According to HSE06, Ti$_2$GeSeS$_4$ (space group No. 11) has a calculated band gap of 0.33 eV.
At the r2SCAN+rVV10 level, the (1 0 2) face of YBiO$_4$ (space group No. 57) (remark: the crystal distorts in a learned potential) shows a semilocal electron affinity of 5.95 eV and a semilocal ionisation energy of 7.53 eV.
According to r2SCAN, Sc3Nb3F20 (space group P1) has a density of 3.55 g/cm³ and a cohesive energy of 5.53 eV/atom.
At the r2SCAN+rVV10 level, NiAs-type MgTe (space group P63/mmc) shows a bulk modulus of 52 GPa.
At the r2SCAN+rVV10 level, LiLa$_2$I$_3$ (space group No. 139) shows a volume of 31.8 Å³/atom.
According to r2SCAN, KCu$_2$NbS$_4$ (space group No. 40) has a volume of 23.6 Å³/atom.
At the DD-r2SCANH with spin-orbit coupling level, Sr$_3$Ga$_3$Ge$_2$SbO$_{14}$ (space group No. 150) shows an excess of the least direct gap over the band gap by DD-r2SCANH of 0.12 eV.
At the r2SCAN+rVV10 level, Ge$_{17}$Se$_2$ (space group No. 115) shows a volume of 23.3 Å³/atom.
According to r2SCAN, NaGaSiO$_4$ (space group No. 173) has a net moment of 0.00 μB/atom.
According to r2SCAN+U, orthorhombic GdTiO$_3$ has a net moment of 1.20 μB/atom. Measurements on GdTiO3 (Pnma) find a saturation moment per atom of 1.216 μB (single crystal, 5 K, vibrating-sample magnetometry at 9 T).
At the r2SCAN level, Al2Ge2O7 (space group C2/c) shows a shear modulus of 67 GPa and a Young's modulus of 171 GPa.
At the r2SCAN+rVV10 level, the (010) surface of FeW4(N3)23NF (space group P1) shows a surface energy of 0.52 J/m2.
According to r2SCAN, K$_2$Na$_{13}$ (space group No. 136) has an energy of formation of 0.02 eV/atom.
According to r2SCAN+rVV10, the (1 1 2) face of ZnIn$_2$SnSb$_4$ (space group No. 121) (remark: may be polar) has a surface energy of 0.70 J/m2.
At the r2SCAN+U level, Cu$_2$Mn$_3$(AsO$_4$)$_3$ (space group No. 15) shows a bulk modulus of 113 GPa.
According to r2SCAN, KB$_4$CN$_3$ (space group No. 194) has a volume of 13.4 Å³/atom.
According to DD-r2SCANH with spin-orbit coupling, Tl$_2$MoO$_6$ (space group No. 15) has an excess of the least direct gap over the band gap by DD-r2SCANH of 0.00 eV.
At the HSE06 level, KCuHfTe$_2$S (space group No. 63) shows a calculated least direct gap of 0.54 eV and a calculated band gap with spin-orbit coupling of 0.43 eV.
According to r2SCAN, the (10-14) face of CaCoSi$_2$ (space group No. 166) has a surface energy of 1.13 J/m2.
According to r2SCAN, GaB$_6$ (space group No. 166) has a volume of 9.2 Å³/atom.
At the r2SCAN level, AlRuSi$_{14}$N$_{32}$ (space group No. 1) shows a volume of 7.5 Å³/atom.
According to r2SCAN, Li$_2$Mg$_2$Si$_3$Te$_3$Se$_6$ (space group No. 1) has an energy of formation of -0.76 eV/atom.
At the r2SCAN+U level, Bi$_2$NiO$_6$ (space group No. 136) shows a volume of 12.6 Å³/atom.
At the r2SCAN level, CsPtGa4Ge2 (space group P4/mmm) shows a bulk modulus of 37 GPa.
At the r2SCAN+rVV10 level, K2LiTe (space group R3m) shows a shear modulus of 5 GPa and a Young's modulus of 13 GPa.
According to PBEsol, NaNbO$_2$ (space group No. 166) has a bulk modulus of 147 GPa.
According to r2SCAN, CsLaCo$_2$Ni$_2$As$_4$ (space group No. 115) has a mean surface energy of the equilibrium shape of 0.56 J/m², a share of the equilibrium shape on its main form of face of 43 %, a flatness of the equilibrium shape of 2.2, an elongation of the equilibrium shape of 1, a sphericity of the equilibrium shape of 0.83 and a formation energy of a 5 nm particle of -0.509 eV per atom.
At the r2SCAN level, Ir$_3$O$_7$ (space group No. 14) shows a volume of 11.0 Å³/atom.
At the r2SCAN level, ScTaC$_2$ (space group No. 166) shows an energy of formation of -0.82 eV/atom.
According to r2SCAN+rVV10, half-Heusler MgPtSb (space group No. 216) has a bulk modulus of 109 GPa.
At the r2SCAN level, the (20-23) face of Hf$_3$Nb$_4$N$_8$ (space group No. 194) shows a surface energy of 2.49 J/m2.
At the an optimally tuned hybrid (PBE-based, with a spin-orbit correction) level, CsGaS2-mC16 (space group C2/c) shows a calculated excess of the least direct gap over the band gap, by the optimally tuned hybrid of 0.01 eV.